First-principles data

We ran r²SCAN on cubic CsPbBr3 [Pm-3m] and found that its volume per atom is 41.8 Å3/atom. In experiments on it, the volume is 40.45 Å³/atom (diffraction). We ran PBEsol on MnFe2Sn [P4/mmm] and found that its volume per atom is 12.8 Å3/atom. When NbMoN2 [P63/mmc] (+1.6% uniaxial strain along [0001]) is calculated with PBE, the volume per atom is 10.6 Å3/atom. When PbGe5C2 [P3m1] is calculated with GFN1-xTB (tight binding), the volume per atom is 18.9 Å3/atom. We ran MACE-MPA-0+D3(BJ) (machine-learned potential) on CaO6SbTa [#216] and found that its volume per atom is 13.6 Å3/atom. We ran PBE+U on F9K5Mn [#26] and found that its volume per atom is 18.2 Å3/atom. When V2CrO3F6 [Cc] is calculated with PBE+U, the volume per atom is 13.3 Å3/atom. We ran PBEsol on CdO3SZn3 [#6] (+0.75% biaxial strain parallel to (001)) and found that its volume per atom is 14.8 Å3/atom. We ran LDA on GaH4Rb [#119] and found that its volume per atom is 14.9 Å3/atom. We ran LDA on AsBiNSb [#160] and found that its volume per atom is 21.1 Å3/atom. We ran MACE-MPA-0 (machine-learned potential) on CuMg3O4 [#221] and found that its volume per atom is 9.6 Å3/atom. We ran vdW-DF-cx on Bi2IrAlO6 [P4/mmm] and found that its volume per atom is 11.7 Å3/atom. We ran PET-OMat-S (machine-learned potential) on Au3Zn [#221] and found that its volume per atom is 17.2 Å3/atom. Measurements on Au3Zn (Cmce) find a volume of 16.26 Å³/atom (diffraction). We ran PBE on barium tungsten oxide [#88] (pressure: 6 GPa) and found that its volume per atom is 15.9 Å3/atom. When AlAsGaP [#25] (+1% biaxial strain parallel to (001)) is calculated with LDA, the volume per atom is 21.5 Å3/atom. When SrRuO3 [Imma] (+1.5% biaxial strain in the (001) plane) is calculated with PBE, the volume per atom is 12.6 Å3/atom. Measurements on unstrained SrRuO3 (Pnma) find a volume of 12.08 Å³/atom (diffraction). When ordered Sn0.25Ge0.75S [#12] is calculated with r²SCAN, the volume per atom is 21.1 Å3/atom. We ran optB88-vdW on AsK4Li2P [#38] and found that its volume per atom is 29.2 Å3/atom. We ran LDA on copper dichloride [#58] (-2% biaxial strain parallel to (010)) (remark: doubtful) and found that its volume per atom is 19.2 Å3/atom. In experiments on unstrained CuCl2 (C2/m), the volume is 21.92 Å³/atom (diffraction). When NbO5Ta [#26] (+3% biaxial strain parallel to (010)) is calculated with SevenNet-0 (machine-learned potential) (remark: doubtful: it relaxed to a cell whose proportions differ from the given one's by over 8%), the volume per atom is 19.6 Å3/atom. When B3CoHf3Ru2 [#38] is calculated with PBEsol, the volume per atom is 12.3 Å3/atom. We ran PBEsol on BaO2TeTi [#107] and found that its volume per atom is 18.6 Å3/atom. We ran PBEsol on Zn4Bi2S [P4/mmm] and found that its volume per atom is 23.9 Å3/atom. We ran PBE on N4NbTaV2 [#6] (ε_[100] = -0.75%, uniaxial) and found that its volume per atom is 9.8 Å3/atom. When C36 Co2Ti [#194] (ε_[0001] = -2%, uniaxial) is calculated with PBEsol, the volume per atom is 11.6 Å3/atom. As measured, unstrained Co2Ti (Fd-3m) has a volume of 12.55 Å³/atom (diffraction). We ran RPBE on Ti4CN3 [Pm-3m] and found that its volume per atom is 9.9 Å3/atom. We ran PET-OMAD-S (machine-learned potential) on Al2As3Ga2P [#115] (-0.5% biaxial strain parallel to (001)) and found that its volume per atom is 22.0 Å3/atom. We ran PET-OMAD-S (machine-learned potential) on AlAs3Sr3 [#64] and found that its volume per atom is 28.0 Å3/atom. Experiment gives it a volume of 28.48 Å³/atom (200 K, diffraction). When MgO4SiZn [#74] is calculated with MACE-MPA-0 (machine-learned potential), the volume per atom is 10.2 Å3/atom. We ran PBEsol on alpha-tungstia [#129] and found that its volume per atom is 13.9 Å3/atom. Experiment gives it a volume of 13.83 Å³/atom (diffraction). When Sr2TiHfO6 [Amm2] is calculated with PET-OMAD-S+D3(BJ) (machine-learned potential), the volume per atom is 12.7 Å3/atom. When ordered Al0.5Ga0.5Sb [#115] is calculated with PET-OMAD-S (machine-learned potential), the volume per atom is 28.8 Å3/atom.